Hf2Ga (I4/mcm): theory against experiment

Lattice constant c. Calculations give 5.254 Å with r2SCAN, 5.295 Å with PBE and 5.244 Å with PBEsol. Measurements give 5.295 Å (Al2Cu type) and 5.294 Å (diffraction).

Lattice constant a. Calculations give 6.604 Å with PBEsol, 6.718 Å with PBE and 6.664 Å with r2SCAN. Measurements give 6.69 Å (diffraction) and 6.686 Å (Al2Cu type).

Superconducting temperature. Calculations give 1.7 K with r²SCAN, by Allen and Dynes formula, 1 K with PBEsol + SOC, by McMillan's formula, 1.5 K with r2SCAN, 1.7 K with r²SCAN, by McMillan's formula, 0.92 K with PBEsol + SOC and 1.1 K with PBEsol + SOC, by Allen and Dynes formula. In the lab it is 0.21 K (C16 (Al2Cu type)).

Volume. Calculations give 19.37 Å³/atom with r²SCAN+rVV10, 19.54 Å³/atom with PET-MAD-S 1.6 (machine-learned potential), 19.13 Å³/atom with PBEsol, 19.55 Å³/atom with MACE-MPA-0 (machine-learned potential), 18.66 Å³/atom with LDA, 19.88 Å³/atom with PBE, 19.87 Å³/atom with SevenNet-l3i5 (machine-learned potential), 19.12 Å³/atom with OFR2, 19.82 Å³/atom with PET-OMat-S (machine-learned potential), 19.34 Å³/atom with r²SCAN+rVV10+SOC, 19.13 Å³/atom with PET-OMAD-S (machine-learned potential) and 19.58 Å³/atom with r2SCAN. In the lab it is 19.74 Å³/atom (diffraction).

Band gap. Calculations give 0.00 eV with rVV10, 0.00 eV with PBEsol, 0.00 eV with r2SCAN, 0.00 eV with HSE06, 0.00 eV with rSCAN, 0.00 eV with MS-B86bl, 0.00 eV with TPSS, 0.00 eV with OFR2, 0.00 eV with HSE12+SOC, 0.00 eV with PBE, 0.00 eV with AM05, 0.00 eV with LDA, 0.00 eV with PW91 and 0.00 eV with RPBE. In the lab it is 0 eV (C16 (Al2Cu type), a metal, no gap).